First-principles data

Calculations on Co4Zn [I4/m] (at 12 GPa) with PET-OMat-S (machine-learned potential) yield a volume per atom of 10.6 Å³ per atom.
Calculations on ordered Mg0.5Hg0.5Se [R-3m] with SG4 yield a volume per atom of 27.8 Å³ per atom.
Experimentally, Tm2In (P63/mmc) at ambient pressure has a volume of 26.58 Å³/atom (diffraction). With DFT (PBEsol), we obtain for Tm2In [P63/mmc] (at 4 GPa) a volume per atom of 25.2 Å³ per atom.
Calculations on SrAgO2 [P4/mmm] (-0.8% strain applied along the [001] axis) with HISS yield a volume per atom of 14.5 Å³ per atom.
Calculations on ordered Cd0.5Hg0.5S0.5Te0.5 [R3m] (-1.2% biaxial strain parallel to (10-10)) with HSE06 hybrid DFT yield a volume per atom of 29.9 Å³ per atom.
Calculations on GeSi7 [I-42m] with PET-MAD-S 1.6 (machine-learned potential) yield a volume per atom of 20.5 Å³ per atom.
With optB88-vdW, we obtain for Hf3NbAl2C2 [P3m1] a volume per atom of 16.2 Å³ per atom.
With r2SCAN+SOC, we obtain for Ti2NbAl3 [Cmmm] a volume per atom of 16.2 Å³ per atom.